compound	symmetry	system	method	remark	result	experiment
Cd₃MgSe₄	P4̄3m	-	optB86b-vdW	-	volume 28.3 Å³ per atom	-
W₆MoN₇	P6̄m2	+2% biaxial strain in the (11-20) plane	DFT (PBE)	-	density of states within about 0.4 eV of the Fermi level 0.534 states/eV per atom	-
aluminum selenide	Cc	-	vdW-DF-cx	-	mean electron mass 0.20 electron masses	-
α-Ti	P63/mmc	+0.5% biaxial strain in the (0001) plane	DFT (r2SCAN)	-	volume 17.4 Å³ per atom	unstrained Ti (P63/mmc): volume = 17.64 Å³/atom (diffraction)
Sc₃InN₄	R3̄m	+0.75% uniaxial strain along [1-100]	DFT (PBE)	-	lattice constant a 3.251 Å; lattice constant c 31.35 Å; density 5.331 g/cm³; mean distance to the nearest neighbour 2.265 Å; shortest distance from In to its first shell of neighbours 2.325 Å; longest distance from In to its first shell of neighbours 2.342 Å	-
In₂AlGaO₆	Cm	-4.5% biaxial strain in the (100) plane	RPBE	-	volume 12.5 Å³ per atom	-
NbWS₂Se₂	P3m1	-1.6% biaxial strain in the (0001) plane	DFT (LDA)	-	calculated band gap 0.00 eV	-
Co2ZrSi2	I4/mmm	-	DFT (r2SCAN)	-	volume 13.4 Å³ per atom	-
ScB₃N₄	Pmm2	-	rev-vdW-DF2	-	density of states within about 0.2 eV of the Fermi level 0.176 states/eV per atom	-
NaLiTaNbO₆	R3	-	SevenNet-l3i5 (machine-learned potential)	without LO-TO splitting	top optical phonon 886 cm⁻¹	-
Ba₂ZrSnO₆	Fm3̄m	-	DFT (PBEsol)	-	density 6.753 g/cm³; mean distance to the nearest neighbour 2.243 Å; lattice constant a 8.297 Å; mean distance from the Ba site to its 8 nearest neighbours 2.933 Å	-
SnMoS₄	P6̄m2	+2% biaxial strain in the (0001) plane, other dimensions held	PBE+D3(BJ)	-	lowest optical phonon at the zone centre (negative if imaginary) -34.99 cm⁻¹	-
LiICl₂	R3̄m	at 4.5 GPa	PBE+D3(BJ)	-	lattice constant a 5.950 Å; lattice constant c 9.547 Å; density 3.484 g/cm³; mean distance to the nearest neighbour 2.326 Å; shortest distance from Li to its first shell of neighbours 2.264 Å; longest distance from Li to its first shell of neighbours 2.264 Å	-
CsAlO2	Fd-3m	-	WC	-	energy of formation -2.56 eV per atom	-
GdNi	Cmcm	-3.6% uniaxial strain along [001]	MACE-MPA-0 (machine-learned potential)	-	energy relative to the unstrained cell 2.960 meV/atom; uniaxial stress, positive in tension -1.240 GPa	-
antimony trisulfide	C2/m	+1.5% biaxial strain in the (001) plane	PBE+rVV10L	-	calculated band gap 0.62 eV	unstrained Sb2S3 (orthorhombic, Pnma): band gap = 1.72 eV (298 K, direct)
HfNiSi	F4̄3m	+0.75% uniaxial strain along [001]	RPBE	without LO-TO splitting	top optical phonon 299 cm⁻¹	-
SnGeSi₂O₈	Pmmm	+1.6% uniaxial strain along [010]	HSE06@PBE	-	calculated band gap 4.15 eV	-
EuSnN₂	P3m1	+0.8% biaxial strain in the (0001) plane	DFT (r2SCAN)	doubtful: the average over energy may be far from the value at the Fermi level itself, and can even change the other way	density of states within about 0.2 eV of the Fermi level 0.644 states/eV per atom	-
Hg₂SSe	P3m1	-	Stillinger-Weber (force field)	-	lowest optical phonon at the zone centre (negative if imaginary) 18.18 cm⁻¹	-
Ni₅Ge₃	Cmmm	-	DFT (PBE)	-	energy of formation -0.19 eV per atom	-
Ge₂Sb₂Se₂Te₃	Cm	+1.5% uniaxial strain along [100]	DFT (PBEsol)	-	energy relative to the unstrained cell 0.992 meV/atom; uniaxial stress, positive in tension 0.763 GPa	-
Mn₂IrPd	P4/mmm	-	DFT (r2SCAN)	-	largest spin moment on one atom 3.916 μB	-
LaIr₅	P6/mmm	-	DFT (r2SCAN)	-	energy of formation -0.33 eV per atom	-
Ge₂SbAlTe₅	P3m1	-2% biaxial strain in the (0001) plane	rev-vdW-DF2	-	calculated band gap 0.00 eV	-
Li₂BiNbSe₆	P4/m	at 2 GPa	DFT (PBEsol)	-	density of states within about 0.2 eV of the Fermi level 0.352 states/eV per atom	-
BaSrZr₂O₆	P4/mmm	-	DFT (PBEsol)	-	mean electron mass 0.48 electron masses	-
NiAgAl₃	P3m1	-	DFT (PBEsol)	-	density of states within about 0.2 eV of the Fermi level 0.197 states/eV per atom	-
zinc metasilicate	R32	-2% uniaxial strain along [0001]	HSE06@PBE	-	calculated smallest direct gap 5.839 eV	-
L11 CuPt	R3̄m	-	DFT (PBEsol)	-	volume 13.3 Å³ per atom	-
manganese selenide	P6₃/mmc	on the lattice of MnTe	DFT (PBEsol)	-	density of states at the Fermi level 0.751 states/eV per atom; mean Fermi velocity 3.172 10⁵ m/s; spin polarisation near the Fermi level 29.13 %; largest spin moment on one atom 4.235 μB	-
rhombohedral BaTiO3	R3m	-1% biaxial strain in the (0001) plane	MACE-MPA-0 (machine-learned potential)	-	energy relative to the unstrained cell 2.529 meV/atom; mean in-plane stress, positive in tension -3.092 GPa	-